Sc6Ni7Tl8Ga8 (Fm-3m) was studied in PBE, where its E_form equals -0.2 eV atom⁻¹. Within GFN1-xTB (tight binding), ordered Si0.5Ge0.5 (No. 194) is found to have a mean atomic volume of 19 Å³/atom. Within PBE, Co2 In7 La1 (No. 139) is found to have a magnetic moment of 0.1 μB per atom. rock-salt SnSe (Fm-3m) was studied in LDA (remark: without LO-TO splitting), where its highest optical phonon frequency at Γ equals 53 cm-1. ordered AlAs0.5P0.5 (No. 115) was studied in GFN1-xTB (tight binding), where its mean atomic volume equals 21 Å³/atom. Al1 B1 Ga1 N3 (No. 156) was studied in PBE (remark: doubtful: it includes the strain energy of another functional's geometry), where its E_form equals -0.9 eV atom⁻¹. orthorhombic ZnGeN2 (No. 33) (+1% equibiaxial strain in (001)) was studied in PBE, where its CBM effective mass equals 0.16 m_0. Ag2 O7 P2 Pd1 (No. 15) (+2% biaxial strain in (010), no Poisson relaxation) was studied in PBE, where its total energy per atom referenced to zero strain equals 3.370 meV/atom and its avg. in-plane stress (+ = tension) equals 2.018 GPa. As measured, HfRu (Pm-3m) has a volume of 16.77 Å³/atom (diffraction). Within CHGNet 0.3.0 (machine-learned potential), B2 HfRu is found to have a mean atomic volume of 17 Å³/atom. Sn4STe7 (P3m1) was studied in LDA, where its density of states within about 0.4 eV of the Fermi energy equals 0.584 states/eV per atom. Si2GeSn (P3m1) (+2.25% uniaxial strain along [11-20]) was studied in GFN1-xTB (tight binding), where its total energy per atom referenced to zero strain equals 2.935 meV/atom and its tension-positive uniaxial stress equals 1.643 GPa. Within r2SCAN+D3(BJ), ordered MoS0.25Se1.75 (No. 156) (+2% equibiaxial strain in (0001)) is found to have a CBM effective mass of 0.62 m_0. Within optB88-vdW, Ga3AlN4 (Cm) is found to have a CBM effective mass of 0.19 m_0. Within Stillinger-Weber (force field), CdZn2S3 (P63mc) is found to have a C44 of 27.79 GPa. Ge3 Pt1 Se3 Te1 (No. 123) (ε = +2% along [110], all other strain components zero) was studied in PBEsol (remark: doubtful), where its density of states within about 0.2 eV of the Fermi energy equals 0.252 states/eV per atom. Within PW91, α-CsSnI3 (uniaxial strain ∥ [001]: -1.6%) is found to have a total energy per atom referenced to zero strain of 1.541 meV/atom and a tension-positive uniaxial stress of -0.627 GPa. C3 Hf1 Si2 (No. 156) was studied in r2SCAN+rVV10, where its density of states within about 0.2 eV of the Fermi energy equals 0.281 states/eV per atom. Within LDA, CdO (Fm-3m) is found to have a density of states within about 0.2 eV of the Fermi energy of 0.049 states/eV per atom. In the lab, unstrained B1 Li1 O2 (P21/c) shows a volume of 9.26 Å³/atom (diffraction). B1 Li1 O2 (No. 14) (uniaxial strain ∥ [001]: -2.25%) was studied in PBEsol, where its mean atomic volume equals 9 Å³/atom. Fe2 O1 Se1 (No. 65) (-1% equibiaxial strain in (001)) was studied in PET-OMat-S (machine-learned potential), where its mean atomic volume equals 15 Å³/atom. Within PBE, S5 Se1 Zn6 (No. 156) is found to have a directionally averaged hole effective mass (harmonic mean) of 0.419 m_0. When unstrained CeO2 (fluorite, Fm-3m) is measured, the band gap is 3.2 eV (single crystal, UV-visible absorption). ceria (CeO2) (Fm-3m) (+1% biaxial strain in the (001) plane) was studied in RPBE, where its theoretical band gap equals 1.8 eV. NaZnHBr2 (Pmmm) (at 5 GPa) was studied in MACE-MPA-0 (machine-learned potential), where its mean atomic volume equals 18 Å³/atom. Within MACE-MPA-0 (machine-learned potential), Ga1 In1 O6 Sc2 (No. 146) (-1.5% equibiaxial strain in (10-10)) is found to have a total energy per atom referenced to zero strain of 4.406 meV/atom and an avg. in-plane stress (+ = tension) of -3.996 GPa.